Simulation summary

Task: estimate the GGA-PBEsol result for a substitutional palladium impurity at the tantalum site in Ta2GaC MAX phase (#194) (sublattice concentration 1/16).
Answer: DOS within ~0.4 eV of EF 0.376 states/eV per atom

Q: What does r2SCAN+D3(BJ)-ATM give for a (001)-oriented surface of Sc2InN (#63) (4.5 Å thick film)?
A: The electron work function is 3.21 eV.

Task: estimate the r²SCAN result for a (11-20)-oriented surface of B5PAs3Sb (#160) (6.8 Å thick film).
Answer: electron affinity 4.72 eV

Q: What does HSE12 give for a substitutional boron impurity at the gallium site (site 4 of 5) in ordered Ga0.625Al0.375N (#160) (5% B doping)?
A: The computed widest gap in the density of states around EF is 3.967 eV and the computed energy separation between the highest filled and lowest empty states is 3.967 eV.

Task: estimate the SevenNet-0 (machine-learned potential) result for Al5N2AsSb2 (#44).
Answer: bulk modulus K 73 GPa

Q: What does HSEsol give for HfTiN (#156)?
A: The DOS within ~0.4 eV of EF is 0.534 states/eV per atom.

Q: What does r²SCAN give for ordered In0.5Al0.5P0.5As0.5 (#160)?
A: The length of lattice vector a is 4.091 Å and the unit cell dimension c is 40.18 Å.

Task: estimate the r²SCAN result for RhNi (#141).
Answer: average vF 2.678 10⁵ m/s

Q: What does r2SCAN+D3(BJ)+SOC give for a (0001)-oriented surface of Fr3As (#194) (5.7 Å thick film) (remark: doubtful: the gap is so narrow that the bands may be crossed or inverted)?
A: The computed bandgap energy is 0.04 eV.

Task: estimate the PET-OMat-S (machine-learned potential) result for a (001)-oriented surface of ordered Mg0.5Zn0.5S (#62) (6.9 Å thick film).
Answer: E_surf 0.30 J/m²

Task: estimate the HSEsol result for the (0001) surface of Co4Ni3 (P63/m) (7.9 Å film).
Answer: DOS within ~0.2 eV of EF 0.261 states/eV per atom, DOS spin polarization near EF 2.03 % and maximum site-projected spin moment 2.147 μB

Task: estimate the r²SCAN result for a neutral Cd-on-Zn antisite in Rb2CdZn2S4 (C2/m) (36-atom cell, from the pure elements).
Answer: formation energy 0.44 eV

Q: What does DFT-LDA give for the (0001) surface of Ba3RuN3 (P63/m) (5.5 Å film)?
A: The electron work function is 1.28 eV.

Q: What does HSE06+D3 give for W2MoSe2S2Te2 (Cm)?
A: The enthalpy of mixing ΔH_mix from the Cm end members W2MoS4Te2 and W2MoSe4Te2 is 9.490 meV/atom.

Task: estimate the Stillinger-Weber (force field) result for ordered Zn0.6Cd0.2Hg0.2Se0.2Te0.8 (#6).
Answer: G_Hill 20.83 GPa, E_VRH 55.21 GPa, highest Gamma-point phonon wavenumber of the calculated cell 293.1 cm^-1, enthalpy of mixing ΔH_mix from the R3m end members Cd4HgSeTe4 and Zn4HgSeTe4 15.00 meV/atom, Poisson's ratio νH in the Hill approximation 0.326 and polycrystalline longitudinal sound velocity 3.588 km/s

Task: estimate the r²SCAN result for a substitutional tungsten impurity at the hafnium site (site 2 of 4) in ordered Hf0.875Ti0.125C (#166) (sublattice concentration 1/21).
Answer: DOS within ~0.4 eV of EF 0.159 states/eV per atom

Task: estimate the GGA-PBEsol result for a neutral cobalt-on-platinum antisite defect (site 1 of 2) in Ti2CrCoPt2Al2 (#115) (32-atom simulation cell) (remark: doubtful).
Answer: DOS within ~0.4 eV of EF 0.602 states/eV per atom, DOS spin polarization near EF 23.09 %, total magnetic moment per cell 2.946 μB and maximum site-projected spin moment 1.144 μB

Task: estimate the GGA-PBEsol result for Ag substituting for Au (next to 6 Au, 6 La and 2 Sr) in SrLa5Au6 (C2/m) (1 in 18).
Answer: substitution energy E_sub 1.01 eV

Task: estimate the r2SCAN+D3(BJ) result for a sheet of Mn2CoO6 (C2/m) (1 layer) (remark: not the ground state).
Answer: magnetization M 0.78 μB/atom

In the lab, undoped NiMoO4 (P2/c) shows a band gap of 1.7 eV (polycrystal, 295 K, optical reflectance edge).
Task: estimate the HSE result for a substitutional hafnium impurity at the molybdenum site in wolframite-type NiMoO4 (#13) (sublattice concentration 1/4) (remark: not the ground state; doubtful).
Answer: computed widest gap in the density of states around EF 0.898 eV

Task: estimate the GGA-PBEsol result for Pb substituting for K in KLaSiS4 (P21) (1 in 4).
Answer: computed widest gap in the density of states around EF 1.859 eV and computed energy separation between the highest filled and lowest empty states 0.219 eV

Task: estimate the optB88-vdW result for TiPd9Te2 (#123).
Answer: DOS within ~0.4 eV of EF 0.767 states/eV per atom

Q: What does HSE12 give for a (010)-oriented surface of MgPb2SnSe4 (#12) (10.4 Å thick film)?
A: The ionization energy is 4.77 eV.

Q: What does r²SCAN give for a neutral gallium-on-selenium antisite defect in Cr2GaSe4 (#227) (28-atom simulation cell)?
A: The DOS within ~0.4 eV of EF is 0.309 states/eV per atom, the DOS spin polarization near EF is 53.36 %, the total magnetic moment per cell is 28.18 μB and the maximum site-projected spin moment is 3.439 μB.